Calculated properties

formula	symmetry	system	method	remark	result	observed
spinel Ni3O4	-	-	LDA	not the ground state; doubtful	average volume per atom 8.9 A^3/atom	-
MgZn2O3	P-3m1	+3% biaxial strain in the (0001) plane	SevenNet-0 (machine-learned potential)	-	average volume per atom 10.4 A^3/atom	-
TiN	-	-	r2SCAN	-	compression modulus 295 GPa	bulk modulus = 292 GPa
HfAl2CaO6	Imm2	at 9 GPa	HSE06@PBE	-	calculated lowest direct bandgap 6.065 eV	-
SnZrHf2O8	P1	+1.6% uniaxial strain along [001]	vdW-DF-C09	doubtful	electron effective mass m* 1.45 m_e	-
GaCa4LiAs4	Cm	+2.4% uniaxial strain along [001]	PBE	-	E_strained − E_unstrained 1.865 meV atom⁻¹; uniaxial stress (tension positive) 1.036 GPa	-
enargite Cu3AsS4	-	-1.6% biaxial strain in the (001) plane	r2SCAN	-	average volume per atom 17.7 A^3/atom	unstrained Cu3AsS4 (Pmn21): volume = 18.46 Å³/atom (diffraction)
MgSrLi8B4O12	P2/m	-	PBE	-	D_calc 2.546 g/cm3; mean nearest-neighbour distance 1.631 Å; lattice parameter a 8.274 Å; length of lattice vector b 3.413 Å; c 9.305 Å; conventional-cell β 91.73 °	-
KAlSiO4	P31c	-	PBEsol	without LO-TO splitting	top zone-centre optical mode 1101 cm⁻¹	-
GaAlN2	P3m1	-	PBE	-	lattice parameter a 3.172 Å; c 5.143 Å; D_calc 4.623 g/cm3; mean nearest-neighbour distance 1.922 Å; smallest first-neighbour distance of aluminum 1.908 Å; longest center-to-vertex distance in the Al coordination polyhedron 1.920 Å	-
TaHfCN	P3m1	-	LAK	-	N(E) within ~0.2 eV of E_F 0.175 states/eV per atom; mean Fermi speed 5.250 10⁵ m/s	-
cubic ZrSrO3	Pm-3m	at 5 GPa	PET-OMat-S (machine-learned potential)	-	softest optical mode frequency at q = 0 (negative if unstable) -57.48 cm⁻¹	-
CrB-type CaSi	-	-	PBE	-	N(E) within ~0.2 eV of E_F 0.451 states/eV per atom; mean Fermi speed 3.735 10⁵ m/s	-
ZrHfSi3Ge	Cm	on the lattice of HfTiSi3Ge	revTPSS	-	N(E) within ~0.4 eV of E_F 0.265 states/eV per atom	-
In2GeSiO7	Cm	-	PBEsol	doubtful	hole eff. mass (directional harmonic avg.) 2.289 m_e	-
GaB3As3Sb	Pmm2	-	PBEsol	-	softest optical mode frequency at q = 0 (negative if unstable) 81.98 cm⁻¹	-
BiFe2SbO6	Cm	-	PBE	-	average distance from the Fe site to its 6 nearest neighbors 2.193 Å	-
BaCaTi2O6	P4mm	+1.5% biaxial strain in the (001) plane	GW (G0W0 from PBE)	-	calculated VBM–CBM gap 3.25 eV	-
Cu2Ni2Ru	I4/mmm	-	PET-OMat-S (machine-learned potential)	-	average volume per atom 11.9 A^3/atom	-
Al6Ni2Co	P-3m1	on the lattice of CoNi2Si6	LDA	-	N(E) within ~0.2 eV of E_F 0.487 states/eV per atom	-
SnAl	P-6m2	-4.5% uniaxial strain along [0001], other dimensions held	PBE	-	mean nearest-neighbour distance 2.904 Å; smallest first-neighbour distance of aluminum 2.904 Å; longest center-to-vertex distance in the Al coordination polyhedron 3.074 Å	-
Co4HfSc	F-43m	-	SevenNet-0 (machine-learned potential)	-	compression modulus 153 GPa	-
CuNi2Co	P3m1	-	r2SCAN	-	total magnetic moment per atom 0.77 μB/atom	-
ilmenite-type SnMgO3	R-3	-	PBEsol	-	softest optical mode frequency at q = 0 (negative if unstable) 153.6 cm⁻¹; average high-frequency dielectric constant 3.869; long-wavelength refractive index n_∞ averaged over polarisation directions 1.967	-
LuLaO3	P3m1	+2.4% biaxial strain in the (0001) plane	MACE-MPA-0 (machine-learned potential)	-	softest optical mode frequency at q = 0 (negative if unstable) 78.37 cm⁻¹	-
AlYO3	Imma	+2% biaxial strain in the (001) plane	PBEsol	-	lattice parameter a 5.301 Å; length of lattice vector b 7.563 Å; c 5.182 Å; D_calc 5.240 g/cm3; mean nearest-neighbour distance 1.969 Å; smallest first-neighbour distance of aluminum 1.895 Å	unstrained AlYO3 (perovskite, Pnma): density = 5.37 g/cm³ (single crystal)
TaReS2Te2	Imm2	-1.5% biaxial strain in the (010) plane	PBEsol	-	average volume per atom 21.9 A^3/atom	-
Co2Pt4Ge3	Amm2	+0.5% biaxial strain in the (001) plane	PBE	-	calculated VBM–CBM gap 0.00 eV	-
Sc4In2GaAlN8	Cm	+4.5% uniaxial strain along [010]	PBEsol	-	longest center-to-vertex distance in the N coordination polyhedron 2.381 Å; mean transverse normal strain -0.886 %	-
BiHfSrKO6	F-43m	+1.5% biaxial strain in the (111) plane	PET-OMat-S+D3(BJ) (machine-learned potential)	-	average volume per atom 14.6 A^3/atom	-
TiMoTe4	P4/mmm	-1.5% biaxial strain in the (001) plane	PBEsol	-	total magnetic moment per atom 0.36 μB/atom	-
Sn4In3Au	C2/m	-	PBE	-	average volume per atom 28.8 A^3/atom	-